Na₂LiAlAs₂ (space group No. 64) was studied in r²SCAN, where its volume equals 20.5 Å³/atom.
BaCaCuSi₃ (space group No. 69) was studied in r²SCAN, where its volume equals 22.9 Å³/atom.
Within r²SCAN, Fe₂Rh₅Al (space group No. 55) is found to have a volume of 13.5 Å³/atom.
NaAlH₃ (space group No. 44) was studied in r²SCAN, where its volume equals 14.4 Å³/atom.
Within r2SCAN+U, Li₃Ni₂F₇ (space group No. 36) is found to have a volume of 9.9 Å³/atom.
TlMn₃S₅ (space group No. 2) was studied in r²SCAN, where its volume equals 20.0 Å³/atom.
LaCeH₄ (space group No. 123) was studied in r²SCAN, where its volume equals 14.7 Å³/atom.
Within r2SCAN+rVV10, Rb₂CoTe₂ (space group No. 72) is found to have a volume of 37.2 Å³/atom.
Within r2SCAN+rVV10, Rb₄OSe (space group No. 70) is found to have a volume of 33.6 Å³/atom.
Sc₈AsP₃Te₃ (space group No. 166) was studied in r²SCAN, where its volume equals 22.8 Å³/atom.
Zr₂IrAu (space group No. 123) was studied in r²SCAN, where its volume equals 18.6 Å³/atom.
Within r²SCAN, SrHg (space group No. 221) is found to have a volume of 31.2 Å³/atom. Measurements on SrHg (Pm-3m) find a volume of 30.93 Å³/atom (diffraction).
Sr₆PtAu₃ (space group No. 14) was studied in r²SCAN, where its volume equals 34.9 Å³/atom.
CaAg2Au4Sn (space group R-3m) was studied in r²SCAN, where its volume equals 19.6 Å³/atom.
MgGaAlGe (space group R3m) was studied in r²SCAN, where its volume equals 20.5 Å³/atom.
Within r²SCAN, Na2BaNpF8 (space group I-4m2) is found to have a volume of 15.5 Å³/atom.